{"compound": "Ba3Cu6SiGe2", "space_group": "C2/m", "system": "+2.25% biaxial strain in the (001) plane", "method": "r2SCAN", "DOS within ~0.4 eV of E_F [states/eV per atom]": 0.365, "average in-plane stress (σ_xx + σ_yy)/2 (tensile > 0) [GPa]": 3.724}
{"compound": "NiZnAs", "space_group": "Pmn21", "method": "AM05", "remark": "doubtful: it includes the strain energy of another functional's geometry", "E_form [eV atom⁻¹]": -0.1}
{"compound": "MgCdTe2", "space_group": "Amm2", "method": "LAK", "calculated smallest direct gap [eV]": 1.822}
{"compound": "MgHg5S6", "space_group": "R32", "method": "r2SCAN+D3(BJ)", "directionally averaged hole effective mass (harmonic mean) [m0]": 0.647}
{"compound": "Xe (xenon)", "space_group": "Fm-3m", "method": "LDA", "calculated energy gap [eV]": 5.8, "measured": "Xe (solid): band gap 9.3 eV (at normal density)"}
{"compound": "In3Al2N4As", "space_group": "Imm2", "system": "+1.6% biaxial strain in the (001) plane", "method": "WC", "DOS within ~0.2 eV of E_F [states/eV per atom]": 0.085}
{"compound": "Pd6AlSb", "space_group": "Amm2", "method": "PET-OMAD-S (machine-learned potential)", "E_form [eV atom⁻¹]": -0.6}
{"compound": "NiNO2F6", "space_group": "Cmmm", "method": "HSE06+D3(BJ)", "net magnetic moment μ [Bohr magnetons per atom]": 0.1}
{"compound": "Ti5Al2C3", "space_group": "R-3m", "system": "+1% biaxial strain in the (11-20) plane", "method": "r2SCAN+rVV10", "calculated energy gap [eV]": 0.0}
{"compound": "Mg2CrTaN4", "space_group": "P2/m", "method": "r2SCAN", "effective mass of electrons [m0]": 0.42}
{"compound": "ScHfAu4Si2", "space_group": "Amm2", "method": "optB88-vdW", "DOS within ~0.2 eV of E_F [states/eV per atom]": 0.308}
{"compound": "Hg5S3Se2", "space_group": "Cm", "method": "SevenNet-0 (machine-learned potential)", "bulk elastic modulus [GPa]": 45}
{"compound": "C2H6I5SeTa", "space_group": "Cmc21", "method": "r2SCAN+rVV10", "calculated energy gap [eV]": 1.4}
{"compound": "C12H4I4O2S4", "space_group": "P-1", "system": "at 4.5 GPa", "method": "LDA", "cell volume per atom [Å³/atom]": 13, "measured": "C12H4I4O2S4 (P-1) at ambient pressure: volume 17.76 Å³/atom (300 K, diffraction)"}
{"compound": "Sn2HfSSe5", "space_group": "P3m1", "method": "HSE06", "effective mass of electrons [m0]": 0.39}
{"compound": "SrTi3O7", "space_group": "P21/m", "system": "+2% axial strain in the [100] direction", "method": "MACE-MPA-0 (machine-learned potential)", "elastic strain energy [meV/atom]": 1.484, "applied uniaxial stress (σ > 0 for tension) [GPa]": 1.823}
{"compound": "Mg3Pb3Se5Te", "space_group": "P3m1", "system": "cell parameters taken from Mg3Cd3Se5Te", "method": "PBEsol0", "calculated smallest direct gap [eV]": 2.220}
{"compound": "Cs2RbRhO6", "space_group": "Fm-3m", "system": "+2% biaxial strain in the (001) plane, other dimensions held", "method": "r2SCAN", "elastic strain energy [meV/atom]": 3.936, "average in-plane stress (σ_xx + σ_yy)/2 (tensile > 0) [GPa]": 1.711}
{"compound": "brookite (titanium dioxide)", "method": "r2SCAN", "cell volume per atom [Å³/atom]": 11, "measured": "volume 10.72 Å³/atom (diffraction)"}
{"compound": "BeZnHg3Te5", "space_group": "Pm", "system": "-3% equibiaxial strain in (001), other strain components zero", "method": "HSE06", "calculated energy gap [eV]": 0.9}
{"compound": "Ga2Sb2Te5Se", "space_group": "P1", "method": "PET-OMat-S (machine-learned potential)", "remark": "without LO-TO splitting", "highest phonon wavenumber at q = 0 (without LO–TO splitting) [cm^-1]": 230}
{"compound": "cubic strontium titanate", "space_group": "Pm-3m", "method": "PBEsol", "effective mass of electrons [m0]": 0.54, "measured": "electron mass 1.3 m_e (density-of-states, degenerate n-type, Schottky barrier tunnelling)"}
{"compound": "InAl3P2As2", "space_group": "Cmm2", "method": "HSE06", "calculated density [g/cc]": 3.707, "avg. NN distance r_NN [Å]": 2.427, "unit-cell edge length a [Å]": 8.011, "b [Å]": 8.033, "unit-cell edge length c [Å]": 5.675, "average nearest-neighbor distance at the 4-coordinate In site [Å]": 2.561}
{"compound": "Hf2ZrTiSi4", "space_group": "Pm", "system": "-1.5% axial strain in the [100] direction", "method": "r2SCAN", "calculated energy gap [eV]": 0.0}